Computed values

IrLaO4 in P2_1/c, No. 14, point defect Rh(Ir), site fraction 1/4 by N12 (remark: doubtful: it includes the strain energy of another functional's geometry) → ΔE_sub 0.37 eV
Cu4Ni2Y in I4/mmm, No. 139, (101) slab, 3.8 Å slab by HSE06 → calculated electronic band gap 0.00 eV
FeMnTi2 in Fm-3m, No. 225, neutral point defect Fe(Mn), 32-atom supercell, elemental reference states by PBEsol → E_form -0.41 eV
CoGa2Ir in Fm-3m, No. 225, neutral point defect H(i), supercell size: 32 atoms by r2SCAN → maximum change in position of a host atom 0.183 Å
Ba3S7Ti2 in I4/mmm, No. 139, neutral point defect V(Ba) (9-fold site), 24-atom supercell, elemental reference states by vdW-DF3-opt2 (remark: doubtful: it includes the strain energy of another functional's geometry) → E_form 6.77 eV
ClRhTe, neutral point defect V(Rh) in a sheet, supercell size: 36 atoms by PBEsol → electron affinity χ 5.05 eV
CaLaCo4As4 in P4/mmm, (101) surface, 14.8 Å film by vdW-DF2 → calculated electronic band gap 0.00 eV
SbSeO in C2, sheet, 3 layers by HSE06+D3(BJ) → calculated direct band gap 2.071 eV
AlB2-type B2Mg by SCAN+rVV10 → density of states within about 0.4 eV of the Fermi energy 0.215 states/eV per atom
Bi2InY in P4/mmm, No. 123, (110) slab, 8.8 Å slab by r2SCAN (remark: doubtful) → density of states within about 0.2 eV of the Fermi energy 0.458 states/eV per atom
GeI2 in R-3m, No. 166, sheet, 3-layer by LDA → calculated electronic band gap 1.88 eV [observed: bulk GeI2 (P-3m1): band gap 2.59 eV (optical measurement)]
ordered In1.5Ga0.5NAs in Cmm2, No. 35, neutral point defect As(N), supercell size: 32 atoms by LDA → density of states within about 0.4 eV of the Fermi energy 0.150 states/eV per atom
AgHg2InSeS3 in Cm by mBEEF → ΔH_mix relative to AgHg2InS4 (I-42m) and AgHg2InSe4 (I-42m) 2.420 meV/atom
In2GeS in I-42d by TASK → hole eff. mass (directional harmonic avg.) 0.199 m₀
CaCoO8S2 in C2/m, No. 12, neutral point defect V(O) (site 1 of 3), supercell size: 36 atoms by r2SCAN → M_tot per cell 9 μ_B, highest spin magnetic moment among all atomic sites 2.659 μ_B
CoNiTi2 in Amm2, No. 38 by HSE06 (remark: doubtful: it includes the strain energy of another functional's geometry) → heat of formation -0.24 eV/atom
ordered Cd0.5Hg0.5Se0.5Te0.5 in Pmc2_1, No. 26, (110) slab, 7.7 Å slab by r2SCAN → valence band maximum below the vacuum level 5.52 eV
Sr2Ca2MgIn3 in R3m by PET-OMat-S (machine-learned potential) → mean atomic volume 31.8 Å³ per atom
Nb2W in I4/mmm, No. 139, (001) slab, 14.6 Å slab by HSE06 → density of states within about 0.2 eV of the Fermi energy 0.716 states/eV per atom
Al6Cu7 in R-3m, No. 166, point defect Pd(Cu) (12-fold site), site fraction 1/28 by HSE06 (remark: doubtful) → density of states within about 0.4 eV of the Fermi energy 0.251 states/eV per atom
AlFeMnTi in F-43m, No. 216 by MACE-MPA-0 (machine-learned potential) → mean atomic volume 12.7 Å³ per atom
cubic O3Re, point defect P(O), site fraction 1/24 by r2SCAN → a 3.726 Å, mean distance between the dopant and its 2 nearest neighbours 2.087 Å, per-atom volume change ΔV/V0 -1.635 %
Bi4SiGeO10 in Cm by WC (remark: doubtful: it includes the strain energy of another functional's geometry) → heat of formation -1.67 eV/atom
Au9Mg2Mn in P4/mmm, No. 123 by PBEsol → a 4.061 Å, c 12.20 Å
MoCoNi2 in I4/mmm by HSE06 (remark: doubtful: it includes the strain energy of another functional's geometry) → heat of formation 0.31 eV/atom
C2CrTa in P4/mmm, No. 123, (110) slab, 6.5 Å slab by HSE06 (remark: doubtful: it includes the strain energy of another functional's geometry) → E_surf 2.07 J m⁻²
CaLaO6Ti2 in R32, No. 155, neutral point defect V(Ti), 40-atom supercell, elemental reference states by PBEsol → E_form 4.02 eV
AlB5N6 in C2, No. 5, (100) slab, 7.9 Å slab by PBEsol → electron affinity χ 4.80 eV
Ni5Ru4V4 in I4/m, No. 87, (100) slab, 4.6 Å slab by r²SCAN+rVV10 → density of states within about 0.2 eV of the Fermi energy 0.928 states/eV per atom
Br4Cl2TeTl2 in C2/m, No. 12 by HSE06 → calculated electronic band gap 2.88 eV
Pd in Fm-3m, (111) surface, 17.9 Å film by optB88-vdW → calculated electronic band gap 0.00 eV [observed: bulk Pd (Fm-3m): band gap 0 eV (a metal, no gap)]
TiCo2Sn in P4/mmm, (110) surface, 4.3 Å film by PBEsol → highest spin magnetic moment among all atomic sites 0.000 μ_B